Computed values

r2SCAN gives Sn₂Zn₄SiGeO₁₂ in R3 a calculated electronic band gap of 2.49 eV.

optB88-vdW gives h-boron nitride in P6₃/mmc (+1% [0001] uniaxial strain) a me* of 0.51 m_0.

r2SCAN predicts that tetragonal perovskite lead(II) titanate has a cell volume per atom of 13.1 Å³/atom. Measurements on it find a volume of 12.62 Å³/atom (298 K, diffraction).

PBE0@PBE gives ordered AgCl₀.₂₅I₀.₇₅ in P3m1 a calculated electronic band gap of 2.83 eV.

PBEsol predicts that D03 W₃Ta has a unit-cell edge length a of 6.360 angstrom, a density of 18.91 g/cc and an average nearest-neighbour interatomic distance of 2.754 angstrom.

PBE+D3(BJ) gives LiInO2 in P4/nmm (-0.75% biaxial strain in the (001) plane) (remark: without LO-TO splitting) a highest-frequency Γ mode without LO–TO splitting of 704 cm⁻¹.

vdW-DF-C09 predicts that 2H-WSe2 in P63/mmc (+2.4% biaxial strain in the (0001) plane) has an E(ε) − E(0) of 15.95 meV/atom and a mean in-plane stress σ∥ (positive = tensile) of 5.015 GPa.

PBE+U predicts that rhombohedral BiFeO3 in R3c (+0.75% biaxial strain in the (0001) plane) has a largest local spin magnetic moment μ_spin of 4.128 Bohr magnetons. Measurements on unstrained BiFeO3 (R3c) find an ordered moment of 3.8 μB (for Fe, approximate).

HSEsol predicts that Rh₂MnCuF₁₂ in P1̄ (remark: not the ground state) has a largest local spin magnetic moment μ_spin of 2.860 Bohr magnetons.

PBEsol predicts that SrSnO₃ (strontium tin oxide) in Pm3̄m (in the unit cell of SrTiO₃) has a static dielectric constant κ of 25.7. When unstrained SrSnO3 (perovskite, Pnma) is measured, the static permittivity is 18 (ceramic, 293 K, at 1 MHz).

non-SCC DFTB (tight binding) predicts that SiO₂ (silicon(IV) oxide) in Cc has a cell volume per atom of 14.3 Å³/atom. Measurements on SiO2 (Cc) find a volume of 14.65 Å³/atom (diffraction).

PBEsol gives rock-salt indium monoantimonide (+1% [111] uniaxial strain) an E(ε) − E(0) of -0.097 meV/atom and a uniaxial stress (tension positive) of 0.047 GPa.

TPSS predicts that Sc2In2GaN5 in R3m (+1.5% biaxial strain in the (0001) plane) has an orientationally averaged effective hole mass (harmonic average) of 0.690 m_0.

r2SCAN predicts that SnMg₂SiO₆ in R3 has an E_form of -2.60 eV atom⁻¹.

PBEsol gives hexagonal dipalladium silicide (at 5 gigapascals) (remark: without LO-TO splitting) a highest-frequency Γ mode without LO–TO splitting of 385 cm⁻¹.

PBEsol predicts that InAlSb2 in P-4m2 has a softest optical mode frequency at q = 0 (negative if unstable) of 47.12 cm⁻¹.